NiAs-type CuSn / LDA / cell volume per atom: 17.8 Å³ per atom [measured: volume 19.33 Å³/atom (diffraction)]
hexagonal CuLiZn2 (space group #194) / PBEsol / cell volume per atom: 14.2 Å³ per atom
tetragonal Ag2PbS4Zn (space group #82), -1% biaxial strain in the (001) plane / r2SCAN / cell volume per atom: 23.6 Å³ per atom
trigonal GeIn2STe2 (space group #156) / PET-OMat-S (machine-learned potential) / cell volume per atom: 27.3 Å³ per atom